Simulation summary

We ran r2SCAN+rVV10 on tetragonal germania and found that its depth of the in-gap state of the self-trapped hole is 0.68 eV and its EST(h⁺) is 0.01 eV. When a V6O11(103) slab in P-1, No. 2 is calculated with r2SCAN+rVV10, the surface energy is 1.16 J m-2. When a ThNiAl(10-10) slab in P-62m, No. 189 (without spin polarization) is calculated with r2SCAN, the surface energy is 1.59 J m-2. We ran r2SCAN+rVV10 on Ag3BiSe4 in P-1, No. 2 and found that its density ρ is 7.29 g/cm³, its energy relative to competing phases is 110 meV per atom and its E_coh per atom is 2.95 eV per atom. We ran r2SCAN on mu-W6Fe7 and found that its cell volume per atom is 13.2 A^3/atom. We ran r2SCAN+rVV10 on LaZn3In in I4mm, No. 107 and found that its mean surface energy of the equilibrium morphology is 1.20 J m-2, its dominant facet family's share of the equilibrium crystal shape (ECS) area is 41 %, its flatness of the Wulff polyhedron is 1.055, its elongation of the equilibrium crystal shape is 1, its Wulff crystal sphericity is 0.96 and its formation energy of a 5 nm nanoparticle is -0.222 eV per atom. We ran r2SCAN on Sr3Nb2O7 in I4/mmm and found that its shear modulus G is 78 GPa and its modulus of elasticity is 201 GPa. When Tm4Zr3O12 in P-1, No. 2 is calculated with r2SCAN+rVV10 (remark: 4f moments left out), the total magnetic moment per atom is 0.00 μB/atom. When hexagonal Bi2Ge2Te5 in P-3m1 is calculated with r2SCAN+rVV10, the ΔHf is -0.15 eV per atom. When it is measured, the formation enthalpy is -210 kJ/mol, or -0.2418 eV/atom (powder, 298 K, EMF of concentration cells). We ran r2SCAN on a K2NaFeO3(11-2) slab in C2/m, No. 12 and found that its surface energy is 0.61 J m-2. When Sc5Ir4Si10 in P4/mbm, No. 127 is calculated with r2SCAN, the density ρ is 6.80 g/cm³, the energy relative to competing phases is -10 meV per atom, the E_coh per atom is 5.91 eV per atom and the total DOS at the Fermi energy is 0.37 per eV per atom. We ran rev-vdW-DF2 on Ta3NbSe2 in P4mm, No. 99 and found that its cell volume per atom is 18.8 A^3/atom. We ran an optimally tuned hybrid (PBE-based) on MgZn2(AsO4)2 in P2_1/c, No. 14 and found that its tuned short-range exact-exchange admixture is 31.2 % and its Wannier spread Ω of the orbital used for tuning is 0.91 Å². We ran r2SCANh on La7ScInAl7O24 in P1, No. 1 and found that its total magnetic moment per atom is 0.00 μB/atom. We ran r2SCAN+rVV10 on a Cu16Cd7FeSn8Te16S16(111) slab in Fmm2, No. 42 and found that its surface energy is 0.51 J m-2. We ran r2SCAN on He_i in Zr8CO3 in C2/m, No. 12 and found that its He–host binding energy for a single guest atom is -2.27 eV, its volume occupied by a single inserted He atom is 4.3 Å^3 and its change in the cell's net magnetic moment due to a single helium interstitial is 0.00 Bohr magnetons. We ran HSE06 on RuBe8Ge3Si4P16 in I-4, No. 82 and found that its computed bandgap energy is 1.37 eV. When beta-DyAl3 in R-3m is calculated with r2SCAN, the ΔHf is -0.47 eV per atom. We ran r2SCAN on RbC4O3N2H4Br in P2_1/c, No. 14 and found that its cell volume per atom is 13.6 A^3/atom. In the lab, it shows a volume of 13.48 Å³/atom (293 K, diffraction). When Ba16Mn7CrO32 in C2/m, No. 12 is calculated with r2SCANh, the ΔHf is -2.63 eV per atom. When brownmillerite Sr2In2O5 is calculated with a search for surface states (r2SCAN) (remark: may differ on a face or cut of like energy), the computed extent of unoccupied surface states into the band gap is 0.02 eV, the computed extent of occupied surface states into the band gap is 0.00 eV and the computed portion of the bandgap spanned by surface states is 0.02 eV. We ran r2SCAN on tungsten digermanide (WGe2) in Pnma, No. 62 and found that its cell volume per atom is 15.7 A^3/atom. We ran HSE06 on a neutral O vacancy in Sc2Ti2O7 in C2/m and found that its M_tot(with vacancy) − M_tot(pristine) is 0.00 Bohr magnetons. When a GeC6P2H18Cl4(011) slab in P2_1/c, No. 14 is calculated with r2SCAN+rVV10, the surface energy is 0.14 J m-2.